Formula & Space group & Case & Theory & Remark & Result & experiment \\
\hline
monoclinic WTaGe$_2$Si$_2$ & C2/m, #12 & - & PBE & - & DOS within ~0.2 eV of E$_F$ 0.264 states/eV per atom & - \\
NbMo & - & (010) film, about 9 Å thick ({110} on the underlying cubic axes) & PBEsol & - & DOS within ~0.2 eV of E$_F$ 0.957 states/eV per atom & - \\
Pt2Mo-type MoNi2 & Immm & (110) surface, 4.2 Å film & PBEsol & - & DOS within ~0.2 eV of E$_F$ 0.984 states/eV per atom & - \\
orthorhombic NiCo$_2$Si$_6$(100) slab & Immm, #71 & 7.6 Å film & BLYP & - & DOS within ~0.2 eV of E$_F$ 0.542 states/eV per atom & - \\
rhombohedral IrRu(11-20) slab & R-3m, #166 & 5.4 Å film & PBE & - & DOS within ~0.2 eV of E$_F$ 1.147 states/eV per atom & - \\
hexagonal Mo$_3$WN$_4$(11-20) slab & P-6m2, #187 & 4.3 Å film & PBEsol & - & DOS within ~0.2 eV of E$_F$ 0.481 states/eV per atom & - \\
hcp Lu(0001) slab & - & 10.7 Å film & PBE & - & DOS within ~0.2 eV of E$_F$ 2.276 states/eV per atom & - \\
tetragonal AuZr$_2$(100) slab & I4/mmm, #139 & 6.6 Å film & r2SCAN+rVV10 & - & DOS within ~0.2 eV of E$_F$ 1.029 states/eV per atom & - \\
tetragonal TaSTe(001) slab & I-4m2, #119 & 10.4 Å film & r2SCAN & - & DOS within ~0.2 eV of E$_F$ 0.278 states/eV per atom & - \\
orthorhombic NiFeB$_2$ & Pmn2$_1$, #31 & - & BLYP & doubtful & DOS within ~0.2 eV of E$_F$ 0.535 states/eV per atom & - \\
Co & - & (111) thin film, about 8 Å thick, with Ag for the outermost Co & PBEsol & - & DOS within ~0.2 eV of E$_F$ 0.451 states/eV per atom; spin polarization near E$_F$ -34.26 %; largest atomic spin magnetic moment 1.634 μB & - \\
tetragonal BiIn(001) slab & P4/nmm, #129 & 14.7 Å film & PBE & doubtful & DOS within ~0.2 eV of E$_F$ 0.340 states/eV per atom & - \\
L10 FeNi(110) slab & - & 10.5 Å film & PBEsol & - & DOS within ~0.2 eV of E$_F$ 0.868 states/eV per atom; largest atomic spin magnetic moment 2.922 μB & - \\
Ti4AgCu & P4/mmm & - & PBEsol & - & DOS within ~0.2 eV of E$_F$ 0.632 states/eV per atom & - \\
L11 PtCo(10-10) slab & - & 5.4 Å film & PBEsol & - & DOS within ~0.2 eV of E$_F$ 1.245 states/eV per atom; spin polarization near E$_F$ -64.74 %; largest atomic spin magnetic moment 1.971 μB & - \\
ε-FeSi-type NiSi & - & - & WC & - & DOS within ~0.2 eV of E$_F$ 0.328 states/eV per atom & - \\
hexagonal MoPI & P6$_3$mc, #186 & two-dimensional crystal, 3 layers & r2SCAN & - & DOS within ~0.2 eV of E$_F$ 0.394 states/eV per atom & - \\
rock-salt HfC & Fm-3m & - & rev-vdW-DF2 & - & DOS within ~0.2 eV of E$_F$ 0.141 states/eV per atom & - \\
tetragonal RuNi(110) slab & P4/mmm, #123 & 10.9 Å film & AM05 & - & DOS within ~0.2 eV of E$_F$ 1.585 states/eV per atom & - \\
NbC & - & (110) thin film, about 13 Å thick, with V for the outermost Nb & PBEsol & - & DOS within ~0.2 eV of E$_F$ 0.512 states/eV per atom & - \\
Ti & - & (0001) thin film, about 9 Å thick, with Ag for the outermost Ti & WC & - & DOS within ~0.2 eV of E$_F$ 1.061 states/eV per atom & - \\
rhombohedral Bi(10-11) slab & R-3m, #166 & 18.9 Å film & PBE & - & DOS within ~0.2 eV of E$_F$ 0.235 states/eV per atom & - \\
orthorhombic Mo$_3$W$_2$Nb & Amm2, #38 & - & PBEsol & - & DOS within ~0.2 eV of E$_F$ 0.479 states/eV per atom & - \\
hexagonal PtNi & P-6m2, #187 & - & r2SCAN & - & DOS within ~0.2 eV of E$_F$ 1.194 states/eV per atom; spin polarization near E$_F$ -70.22 %; largest atomic spin magnetic moment 0.889 μB & Ni0.5Pt0.5 (alloy, Fm-3m): ordered moment = 0.28 μB (for Ni, magnetic diffuse neutron scattering) \\
PdSi & P213 & - & PBEsol & - & DOS within ~0.2 eV of E$_F$ 0.324 states/eV per atom & - \\
tetragonal Cu$_2$SrSb$_2$(110) slab & P4/nmm, #129 & 4.5 Å film & PBEsol & - & DOS within ~0.2 eV of E$_F$ 0.400 states/eV per atom & - \\
Cu & Fm-3m & (311) surface, 4.3 Å film & LDA & - & DOS within ~0.2 eV of E$_F$ 0.347 states/eV per atom & - \\
TaGe$_2$ & - & (0001) thin film, about 9 Å thick, with As for the outermost Ge & rSCAN & - & DOS within ~0.2 eV of E$_F$ 0.388 states/eV per atom & - \\
orthorhombic NiGe(001) slab & - & 5.7 Å film & PBE & - & DOS within ~0.2 eV of E$_F$ 0.561 states/eV per atom & - \\
bcc Fe(001) slab & Im-3m, #229 & 11.3 Å film & PBE & - & DOS within ~0.2 eV of E$_F$ 1.184 states/eV per atom; spin polarization near E$_F$ -10.01 %; largest atomic spin magnetic moment 2.951 μB & - \\
tetragonal Ni$_2$CaAs$_2$ & I4/mmm, #139 & - & PBE & - & DOS within ~0.2 eV of E$_F$ 0.523 states/eV per atom & - \\
tetragonal PdCo$_2$(110) slab & I4/mmm, #139 & 7.4 Å film & PBEsol & - & DOS within ~0.2 eV of E$_F$ 1.085 states/eV per atom; spin polarization near E$_F$ -69.67 %; largest atomic spin magnetic moment 1.898 μB & - \\